Crystal & Symmetry & Case & experiment & Functional & Remark & Result \\
\hline
Nb2O5 & P2/m, no. 10 & - & band gap 3.1 eV (monoclinic, powder, diffuse reflectance spectroscopy) & PBE0+D3(BJ)-ATM & - & theoretical band gap 3.6 eV \\
InGaScAlO6 & R3 & - & - & PBE & - & hole mass (harmonic mean over directions) 1.775 m_e; energy of mixing from InGaAl2O6 and InGaSc2O6 in the R3 structure 3.947 meV/atom \\
MgCdCl4 & C2/m & sheet, 1 layer & - & MACE-MPA-0+D3(BJ) (machine-learned potential) & - & energy of formation -1.6 eV/atom \\
MoN4Zr3 & P-6m2, no. 187 & hafnium atom occupying a zirconium lattice site (Hf_{Zr}) (site 2 of 2), 1 in 12 & - & PBE & - & lattice constant a 3.107 Å; lattice constant c 11.06 Å; mean distance from the doped site to its 6 nearest neighbours 2.250 Å; change in volume per atom -0.246 % \\
InGaAs2 & Pm & neutral Ga vacancy (site 4 of 4), 32-atom cell, from the pure elements & - & PBEsol & - & defect formation energy 3.0 eV \\
theta-Al2O3 & - & (100)-oriented surface, 22.9 Å film & - & HSE06@PBE & - & ionization energy 8.1 eV \\
Hg2SeTe & P3m1, no. 156 & - & - & PET-OMat-S (machine-learned potential) & - & energy of formation -0.2 eV/atom \\
Pt2Mo-type MoNi2 & - & (001)-oriented surface, 3.8 Å film & - & SevenNet-l3i5 (machine-learned potential) & - & surface energy 2.6 J/m2 \\
GePb3Sn2 & Imm2, no. 44 & (010)-oriented surface, 13.9 Å film & - & PBEsol+D3(BJ) & - & work function 4.2 eV \\
AuCuSn2 & Imm2, no. 44 & (010)-oriented surface, 10.7 Å film & - & LDA & doubtful: it includes the strain energy of another functional's geometry & surface energy 1.5 J/m2 \\
marcasite FeTe2 & Pnnm, no. 58 & - & formation enthalpy -17.3 kcal/mol (ε, 298 K) & r2SCAN & doubtful: it includes the strain energy of another functional's geometry & energy of formation -0.1 eV/atom \\
GaIn3O6 & R3, no. 146 & neutral vacancy on the indium sublattice (V_{In}) (site 2 of 3), 40-atom cell, from the pure elements & - & PET-OMat-S (machine-learned potential) & - & defect formation energy 7.6 eV \\
AlC2Zr & P4/mmm, no. 123 & (110)-oriented surface, 11.4 Å film & - & PBEsol & - & density of states within about 0.2 eV of the Fermi level 0.616 states/eV per atom \\
Mo4SeS3Te4 & - & W substituting for Mo (next to 2 S, 1 Se and 3 Te) in a sheet, 1 in 16 & - & PET-OMat-S (machine-learned potential) & - & substitution energy 0.4 eV \\
Mg2ZnO3 & P-3m1 & (11-20) surface, 7.5 Å film & - & PBEsol & - & theoretical band gap 1.2 eV \\
C3Si5 & P1, no. 1 & neutral vacancy on the carbon sublattice (V_{C}) (site 3 of 3), 32-atom cell & - & PBEsol & doubtful: it relaxed to a cell whose proportions differ from the given one's by over 8% & density of states within about 0.4 eV of the Fermi level 0.136 states/eV per atom \\